{"compound": "Ba3Ti2SnO9", "space_group": "P4/mmm, no. 123", "system": "+2.4% equibiaxial strain in (100), other strain components zero", "method": "rigid-ion Morse (force field)", "energy difference ΔE with respect to the unstrained lattice [meV atom⁻¹]": 15.84, "mean in-plane stress (negative in compression) [GPa]": 7.479}
{"compound": "α-cristobalite GeO2", "system": "+2% (001) biaxial strain", "method": "HSEsol", "calculated electronic band gap [eV]": 4.84, "experiment": "unstrained GeO2 (rutile, P42/mnm): band gap 4.68 eV"}
{"compound": "SrHfP2", "space_group": "R-3m, no. 166", "system": "under an applied pressure of 1 GPa", "method": "SevenNet-l3i5 (machine-learned potential)", "mean atomic volume [Å3/atom]": 22.7}
{"compound": "Ga2Ge2O7", "space_group": "Fd-3m", "method": "MACE-MPA-0 (machine-learned potential)", "remark": "without LO-TO splitting", "highest-frequency Γ mode without LO–TO splitting [1/cm]": 814}
{"compound": "Ga4AlPAs4", "space_group": "R3m, no. 160", "system": "+2% (0001) biaxial strain", "method": "GFN1-xTB (tight binding)", "mean atomic volume [Å3/atom]": 23.9}
{"compound": "WSSe", "space_group": "R3m", "method": "rVV10", "calculated direct gap E_g,dir [eV]": 1.822, "experiment": "WSSe (alloy, P63/mmc): optical gap 1.77 eV (1 layer, micro-photoluminescence peak)"}
{"compound": "FeYAsS", "space_group": "P4/nmm, no. 129", "system": "alternating spin-up and spin-down (001) planes", "method": "PW91", "density of electronic states g(E) within roughly 0.4 eV on either side of the Fermi level [states/eV per atom]": 0.594, "highest spin magnetic moment among all atomic sites [μ_B]": 1.852}
{"compound": "wurtzite InN", "method": "GGA-PBE", "mean atomic volume [Å3/atom]": 16.0, "experiment": "volume 15.39 Å³/atom (diffraction)"}